compound; space group; case; method; remark; result; experiment
Ti2ZrTaW4Si4; Amm2, no. 38; -; PET-MAD-S 1.6 (machine-learned potential); -; lowest optical phonon at the zone centre (negative if imaginary) 77.99 cm⁻¹; -
Mo6AlSi; P4/mmm; -; PET-OMAD-S (machine-learned potential); -; volume 14.9 Å³ per atom; -
NpBr4; I41/amd; +2.25% biaxial strain in the (100) plane, other dimensions held; DFT-r2SCAN; -; net moment 0.60 μB per atom; -
Mn3GaVSe8; R3m; +0.5% biaxial strain in the (0001) plane; DFT-r2SCAN; doubtful; net moment 0.54 μB per atom; -
Ti2Cu3; I4/mmm, no. 139; -; DFT (LDA); doubtful; volume 12.9 Å³ per atom; volume = 13.77 Å³/atom (diffraction)
TiCu2; Cmcm, no. 63; uniaxially strained by +1.5% along [001], zero transverse strain; DFT-r2SCAN; -; "mean distance to the nearest neighbour 2.570 Å; shortest distance from Ti to its first shell of neighbours 2.570 Å; longest distance from Ti to its first shell of neighbours 2.958 Å"; -
beta-Li3PO4; Pmn21, no. 31; uniaxial [100] strain of -2%; DFT-PBEsol; -; "lowest optical phonon at the zone centre (negative if imaginary) 152.9 cm⁻¹; mean electronic relative permittivity 2.579; long-wavelength refractive index (mean over directions) 1.606"; unstrained Li3PO4 (Pmn21): refractive index = 1.55 (at 589 nm, least principal value, optical mineralogy)
Ru7Co; Fm-3m, no. 225; -; HSE03; doubtful; "shear modulus (Hill average) 223.1 GPa; Young's modulus (Hill average) 549.4 GPa; elastic constant C44 268.6 GPa; Poisson's ratio (Hill average) 0.232; longitudinal speed of sound in a polycrystal 7.206 km/s; transverse speed of sound in a polycrystal 4.258 km/s"; -
SrY2F8; P4/mmm, no. 123; -; mBEEF; -; energy of formation -4.34 eV per atom; -
Mg4CrSTe4; I-4; -; PET-OMat-S (machine-learned potential); "doubtful: it relaxed to a cell whose proportions differ from the given one's by over 8%; without LO-TO splitting"; top optical phonon 299 cm⁻¹; -
GaAlO3; P2/m; -; DFT-r2SCAN; doubtful; hole mass (harmonic mean over directions) 2.281 m_e; -
In5AlP4Sb2; P3m1, no. 156; in the In5AlAs4Sb2 lattice; PET-OMAD-S (machine-learned potential); -; "shear modulus (Hill average) 23.77 GPa; Young's modulus (Hill average) 59.42 GPa; elastic constant C11 71.76 GPa; elastic constant C12 23.37 GPa; elastic constant C13 19.85 GPa; elastic constant C33 87.56 GPa"; -
CsMoSO6; P312; -; PBEsol+DMFT; -; "largest lasting moment of a d shell in the paramagnet 0.856 μB; largest instantaneous moment of a d shell 1.654 μB"; -
Pb5Sn2Te7; Immm; Immm order with 29% unlike pairs; GFN1-xTB (tight binding); -; volume 28.7 Å³ per atom; -
RbErS2; R-3m, no. 166; under 2 GPa; DFT-PBEsol; -; "lattice constant a 3.950 Å; lattice constant c 22.27 Å; density 5.246 g/cm³; mean distance to the nearest neighbour 2.827 Å; shortest distance from Er to its first shell of neighbours 2.696 Å; longest distance from Er to its first shell of neighbours 2.696 Å"; RbErS2 (R-3m) at ambient pressure: a = 4.026, c = 22.802 Å (293 K, diffraction)
FeCo2Ni2; R3m, no. 160; -; MACE-MPA-0 (machine-learned potential); -; "elastic constant C44 74.00 GPa; Poisson's ratio (Hill average) 0.300; longitudinal speed of sound in a polycrystal 5.861 km/s; transverse speed of sound in a polycrystal 3.134 km/s; elastic Debye temperature 466.3 K"; -